Q: What does DFT-PBE give for strontium titanium oxide in #99?
A: The volume is 12.4 Å³/atom.
In the lab, SrTiO3 (Pm-3m) shows a volume of 11.85 Å³/atom (diffraction).

Task: estimate the revTPSS result for Sn2GeSi in Pmm2.
Answer: volume 27.4 Å³/atom

Task: estimate the DFT-r2SCAN result for In5GaN6 in P3m1 (-2% uniaxial strain along [11-20]).
Answer: volume 14.8 Å³/atom

Q: What does PET-OMat-S (machine-learned potential) give for VW4Si10 in #139 (at 2 GPa)?
A: The volume is 13.4 Å³/atom.

Q: What does PET-MAD-S 1.6 (machine-learned potential) give for SrHfRu4Si4 in #12 (+1.6% biaxial strain in the (010) plane)?
A: The volume is 16.6 Å³/atom.

Task: estimate the SevenNet-0 (machine-learned potential) result for TaW3 in #65.
Answer: volume 16.7 Å³/atom

Task: estimate the RPBE result for Na2YSe2F in Cmmm.
Answer: volume 25.3 Å³/atom

Task: estimate the PET-OMat-S (machine-learned potential) result for Zr3Si3N8 in #166.
Answer: volume 11.1 Å³/atom

Q: What does MACE-MPA-0 (machine-learned potential) give for Mo2Co2NiSi4 in #156?
A: The volume is 13.9 Å³/atom.

Task: estimate the PBE+D3(BJ) result for ordered Ga0.5Al0.5BN2 in #187.
Answer: volume 11.4 Å³/atom

Q: What does DFT-PBEsol give for ordered Mg0.2Zn0.8S0.8Se0.2 in #160 (+2.4% biaxial strain in the (0001) plane)?
A: The volume is 21.1 Å³/atom.

Q: What does DFT-PBE give for Ag2AlGaSe4 in Ama2?
A: The volume is 25.9 Å³/atom.

Task: estimate the MACE-MPA-0 (machine-learned potential) result for Hf4ZrC4O in #160 (-0.8% uniaxial strain along [1-100]).
Answer: volume 12.5 Å³/atom

Task: estimate the DFT-PBE result for orthorhombic perovskite potassium niobium oxide.
Answer: volume 13.4 Å³/atom
In experiments on it, the volume is 12.94 Å³/atom (diffraction).

Task: estimate the DFT-r2SCAN result for PtCo2NiB4 in Pm (-1% biaxial strain in the (100) plane).
Answer: volume 8.4 Å³/atom

Task: estimate the DFT-PBEsol result for Sr2TiSnO6 in #83.
Answer: volume 12.6 Å³/atom